First-principles data

[r²SCAN] HfTiN2 (R-3m): density = 9.95 g/cm³, energy above competing phases = 41 meV/atom, cohesive energy = 7.05 eV/atom, states at Fermi level = 0.39 per eV per atom
[diffusion Monte Carlo on cohesion (with LDA's fixed nodes, against r2SCAN)] Ca2Sb2O7 (Imma): correction by diffusion Monte Carlo to the cohesive energy = 0.01 eV per atom
[r²SCAN] Sr2(CN2)F2 (P-3m1), (01-12) surface: surface energy = 0.6 J/m²
[diffusion Monte Carlo on cohesion (with LDA's fixed nodes)] double perovskite Sr2CaTeO6: cohesive energy by diffusion Monte Carlo = 4.92 eV per atom
[r²SCAN] CoZn3 (P63/mmc): largest atomic moment = 1.50 μB, magnetisation = 0.00 T, size of the spin polarisation at Fermi level = 0.00 %, lead of parallel spins over the best other order = -67 meV per magnetic atom
[r²SCAN] LaCrO3 (Pnma): largest atomic moment = 2.33 μB, magnetisation = 0.00 T, lead of parallel spins over the best other order = -80 meV per magnetic atom [measured: ordered moment = 2.45 μB (for Cr, 4.2 K)]
[r2SCAN+rVV10] monoclinic As2Se3: density = 4.91 g/cm³, energy above competing phases = -34 meV/atom, cohesive energy = 2.98 eV/atom [measured: density = 4.85 g/cm³ (monoclinic, single crystal, 293 K); As2Se3 (phase not stated): cohesive energy = 2.93 eV per atom (heats of formation)]
[r2SCAN+rVV10] 27R-SiC (R3m): energy of formation = -0.3 eV per atom [measured: SiC (cubic, beta, F-43m): formation enthalpy = -65.3 kJ/mol (298.15 K)]
[r²SCAN] Ti10OsSb5 (I422): bulk modulus = 131 GPa
[r²SCAN] cementite-type Fe3B: shear modulus = 107 GPa, Young's modulus = 274 GPa [measured: Fe3B (amorphous): Young's modulus = 178 GPa]
[r²SCAN] K4ZnP2 (R-3m): volume = 34 Å³ per atom [measured: volume = 34.53 Å³/atom (diffraction)]
[r²SCAN] Ag2HgSnTeSe3 (Cm): net moment = 0.0 μB per atom